| crystal | symmetry | system | expt. | method | calculated band gap Eg [eV] |
|---|---|---|---|---|---|
| ZnSnP14 | Pnma | +3% uniaxial strain along [010], other dimensions held | unstrained ZnSnP14 (Pnma): band gap = 1.6 eV | DFT-HSE06 | 1.79 |
| cubic Y4C3 | No. 220 | at p = 4.5 GPa | - | DFT (LDA) | 0.28 |
| rhombohedral Mg2AgO6Cl | No. 146 | - | - | HSE03 | 0.00 |
| rhombohedral MgCd2ZnTe4 | No. 160 | (0001)-plane biaxial strain: -1.5% | - | DFT-r2SCAN | 1.36 |